With RPA, we obtain for Tl2O [R-3m] (on the r2SCAN+rVV10 structure) a formation enthalpy of -0.66 eV atom⁻¹. Experimentally, it has a formation enthalpy of -167 kJ/mol (298 K, Kubaschewski thermochemical tables).
With PBEsol, we obtain for K2CeP2O8 [I4_1/amd] a formation enthalpy of -2.63 eV atom⁻¹.
Calculations on the silver palladium oxide Ag2PdO2 [Immm] with HSE06 yield a computed smallest valence-to-conduction band separation at the same k-point of 2.22 eV.
Calculations on olivine lithium iron(II) phosphate with RPBE (remark: of the electrons alone, at long wavelengths) yield a refractive index of 1.89 and a birefringence of 0.0930. In experiments on it, the refractive index is 1.694 (triphylite, at 589 nm, least principal value) and the size of the birefringence is 0.008 (triphylite).
With HISS, we obtain for bromellite (beryllium monoxide) (geometry: r2SCAN) a computed band-gap energy of 10.85 eV. In experiments on it, the band gap is 10.59 eV (wurtzite).
With BLYP, we obtain for cementite (triiron carbide) [Pnma] an a-axis lattice constant of 5.080 angstrom, a unit cell dimension b of 6.834 angstrom and a cell length c of 4.579 angstrom. Experimentally, it has a = 5.092, b = 6.751, c = 4.514 Å (polycrystal, X-ray diffraction, on the paper's own axes).
Calculations on FeBr2 (iron dibromide) [P-3m1] with BEEF-vdW yield a formation enthalpy of -0.48 eV atom⁻¹. When it is measured, the formation enthalpy is -249.8 kJ/mol (298 K).
With rVV10, we obtain for A15 SnV3 an a-axis lattice constant of 4.979 angstrom. As measured, SnV3 (Pm-3n) has a = 4.94 Å (cubic).
Calculations on Ca5(BO3)3F [Cm] with SCAN yield a computed smallest valence-to-conduction band separation at the same k-point of 4.85 eV.
With HSEsol, we obtain for WOCl4 (tungsten tetrachloride oxide) [I4] a computed band-gap energy of 2.96 eV.
Calculations on K2CuNbS4 [Fddd] with r2SCAN+D3 yield a formation enthalpy of -1.23 eV atom⁻¹.
Calculations on GaBr3 (gallium bromide) [P2_1/c] with r2SCAN+rVV10 yield an a-axis lattice constant of 8.793 angstrom, a unit cell dimension b of 5.536 angstrom, a cell length c of 10.900 angstrom and a ∠(a, c) of 107.80 degrees.
Calculations on the cesium cadmium telluride Cs2Cd3Te4 [Ibam] with r2SCAN0 yield a formation enthalpy of -0.98 eV atom⁻¹.
Calculations on chalcopyrite ZnSiAs2 [I-42d] with PBEsol (remark: of the electrons alone, at long wavelengths) yield a refractive index of 3.61 and a birefringence of 0.0454. When it is measured, the refractive index is 3.1 (experimental value quoted from a compilation).
With MS2, we obtain for wurtzite CdS [P63mc] a rigidity modulus μ of the isotropic aggregate of 16.5 GPa, a polycrystalline Young's modulus E of 45.2 GPa, a polycrystalline Poisson's ratio ν of 0.375, a C11 of 83.5 GPa, a C12 of 51.6 GPa and a C13 of 45.0 GPa. Experiment gives it a shear modulus of 15 GPa (hexagonal, 293 K, polycrystal average from single-crystal data), a Young's modulus of 42 GPa, a Poisson's ratio of 0.38 (hexagonal, polycrystal, 293 K), a C11 of 85.8 GPa, a C12 of 58.1 GPa (wurtzite, 300 K) and a C13 of 46.2 GPa (hexagonal, single crystal).
With rVV10, we obtain for SrFe2As2 (strontium iron arsenide) [I4/mmm] (remark: without LO-TO splitting) a highest optical phonon frequency at Γ of 273 cm⁻¹. When it is measured, the highest zone-centre phonon is 264 cm⁻¹ (tetragonal ThCr2Si2 type, 300 K, polarized Raman scattering).
With r2SCAN, we obtain for L12 Pd3Fe a formation enthalpy of -0.16 eV atom⁻¹. Experimentally, Pd3Fe (Pm-3m) has a formation enthalpy of -63.99 kJ/mol (high-temperature direct synthesis calorimetry).
Calculations on NaCl-type argentous fluoride with LAK yield a formation enthalpy of -1.45 eV atom⁻¹. In experiments on AgF (Fm-3m), the formation enthalpy is -204.6 kJ/mol (298 K).
Calculations on tetragonal strontium tungsten oxide with PBE+U (remark: of the electrons alone, at long wavelengths) yield a refractive index of 1.86 and a birefringence of 0.00971. As measured, it has a refractive index of 1.8618 (at 589 nm, in the basal plane).
With r2SCAN+D3, we obtain for ZrSiS (zirconium silicon sulfide) [P4/nmm] a formation enthalpy of -1.41 eV atom⁻¹.
With HSE06, we obtain for α-strontium metatantalate a computed smallest valence-to-conduction band separation at the same k-point of 4.86 eV. In experiments on it, the band gap is 4.4 eV (orthorhombic).
Calculations on Zn2Te3O8 [C2/c] with r2SCAN+D3 yield an average volume per atom of 14.4 Å^3/atom. Experimentally, it has a volume of 14.82 Å³/atom (diffraction).
Calculations on monoclinic nickel tungsten oxide with HSE06 yield an a-axis lattice constant of 4.612 angstrom, a unit cell dimension b of 5.673 angstrom, a cell length c of 4.902 angstrom and a ∠(a, c) of 90.00 degrees. Experimentally, NiWO4 (P2/c) has a = 4.599, b = 5.664 Å (monoclinic wolframite, 300 K, powder XRD, on the paper's own axes).
Calculations on Cu3Au-type Cu3Pd with r2SCAN yield an average volume per atom of 12.4 Å^3/atom. Experiment gives Cu3Pd (Pm-3m) a volume of 12.56 Å³/atom (diffraction).
With r2SCAN, we obtain for TlGaTe2 (thallium gallium ditelluride) [I4/mcm] an a-axis lattice constant of 8.591 angstrom and a cell length c of 6.885 angstrom. Experimentally, it has a = 8.43, c = 6.858 Å (TlSe type, 298 K, X-ray powder diffraction).
With RPBE, we obtain for spinel zinc iron oxide [Fd-3m] a computed band-gap energy of 0.54 eV. Experiment gives it a band gap of 1.9 eV (approximate value).
Calculations on HoVO4 [I41/amd] with r2SCAN yield a C33 of 334 GPa, a C44 of 50.7 GPa and a C66 of 19.6 GPa. When it is measured, the C33 is 310.5 GPa, the C44 is 48.5 GPa and the C66 is 16.1 GPa.
With RPBE, we obtain for CsCl-type IrLu a formation enthalpy of -0.87 eV atom⁻¹. Experimentally, it has a formation enthalpy of -171 kJ/mol, or -0.886 eV/atom (298 K, high temperature calorimetry).
With PBE+U, we obtain for YVO4 [I41/amd] an average volume per atom of 13.6 Å^3/atom. Experiment gives it a volume of 13.28 Å³/atom (diffraction).
Calculations on Ni2MnGa [Fm-3m] with r2SCAN+D3 (remark: from a calculation that gave no moduli) yield a C11 of 111 GPa, a C12 of 201 GPa, a C13 of 201 GPa, a C33 of 111 GPa, a C44 of 129 GPa and a C66 of 129 GPa. Measurements on it find a C11 of 152 GPa (ultrasonic velocities at room temperature), a C12 of 143 GPa (L2_1 austenite, single crystal, 300 K, near-stoichiometric, ultrasound) and a C44 of 103 GPa (ultrasonic velocities at room temperature).
With HSEsol, we obtain for AlN (aluminium nitride) an a-axis lattice constant of 3.094 angstrom and a cell length c of 4.945 angstrom. Measurements on it find a = 3.11 Å (hP4).
Calculations on Tl [P63/mmc] with PBE yield a K0 of 27 GPa. In experiments on it, the bulk modulus is 36.6 GPa (isothermal).